First-principles data

| Formula | Symmetry | Case | Functional | Calculated band gap [eV] | measured |
|---|---|---|---|---|---|
| B2CoO6V | R-3, rhombohedral | - | HSE06 | 2.34 | - |
| Sc2PbB3 | P-6m2 | no spin | r²SCAN+rVV10 | 0.00 | - |
| AsSe2 | C2/m | - | G0W0 with spin-orbit coupling | 1.06 | - |
| As4CdMgSi2 | Pc, monoclinic | - | r²SCANh | 2.00 | - |
| Al2CuLi | Fm-3m, cubic | - | r²SCAN | 0.00 | - |
| Ga2SeTe | R3m, rhombohedral | - | HSE06 | 1.24 | GaTe0.5Se0.5 (alloy, monoclinic, C2/m): band gap = 1.8 eV (nanostructure, photoluminescence) |
| In17Li3N18 | Pm, monoclinic | - | HSE06 | 0.85 | - |
| Mo2B9P13 | R3m | - | r²SCAN | 0.00 | - |
| LaVO4 (lanthanum vanadate) | I4_1/a, tetragonal | - | G0W0 with spin-orbit coupling | 5.12 | LaVO4 (monoclinic monazite, P21/c): band gap = 3.4 eV (powder, 300 K, diffuse reflectance) |
| calcite-type scandium borate | - | - | HSEsol | 6.33 | - |
| MoSi7Se8S8 | P1 | - | HSE06 | 1.70 | - |
| Be4Se3Te | Pmn2_1, orthorhombic | - | DD-r²SCANH with spin-orbit coupling | 4.01 | - |
| GaNi2Si2 | P4/mmm, tetragonal | - | r²SCAN | 0.00 | - |
| BaBiO6ScSr | R3, rhombohedral | - | r²SCAN | 2.54 | - |
| RbCa2Ta3O10 | P21/c | - | HSE06 | 4.27 | - |
| MnNbSb | P4/nmm, tetragonal | - | r²SCAN | 0.00 | - |
| Al16AsP15 | P2/m, monoclinic | - | an optimally tuned hybrid with spin-orbit coupling | 2.17 | - |
| GdAsO4 (gadolinium arsenate) | I4_1/a, tetragonal | - | r²SCAN | 4.69 | - |
| Ca3Mn5O18Sr3Ti | P3, trigonal | - | r²SCAN+U | 1.51 | - |
| CoSn-type PtTl | - | - | r²SCAN+rVV10 | 0.00 | - |
| Pb3Nb4O13 | R3m | - | r²SCAN | 3.20 | Pb3Nb4O13 (phase not stated): band gap = 2.95 eV |
| O7SnV2 | Pa-3, cubic | - | r²SCAN+U | 3.19 | - |
| Al15O24W | R32, rhombohedral | - | HSE06 | 3.57 | - |
| Ca3CoO12Se4 | I4_1/a, tetragonal | - | r²SCAN+U | 3.71 | - |